Simulation summary

* tetragonal Cu$_{2}$GaAlSe$_{4}$ in I-4: r²SCAN computed band gap 0.99 eV [expt.: CuAl0.5Ga0.5Se2 (alloy): band gap 2.21 eV (single crystal, 10 K, from A exciton series, wavelength-modulated reflectivity)]
* Li2BaTe2 in I4/mmm: HSEsol volume 27.5 Å³ per atom
* cubic SmRh$_{2}$Sn in Fm-3m: PBE (remark: 4f moments left out) net moment 0.00 μB per atom
* trigonal Li$_{3}$SiB$_{2}$C$_{2}$ in P3m1: r²SCAN bulk modulus 123 GPa
* NaGeSbO5 in C2/c: the RPA on the volume (on PBEsol's orbitals) volume by the RPA 12.27 Å³ per atom [expt.: volume 12.21 Å³/atom (diffraction)]
* Nd2LuO4I in P4/mmm: PBE volume 19.4 Å³ per atom
* tetragonal KPd$_{2}$P in P4/nmm: r²SCAN energy of formation -0.38 eV per atom
* orthorhombic NaMn$_{2}$O$_{4}$ in Pmma: r2SCAN+U net moment 0.00 μB per atom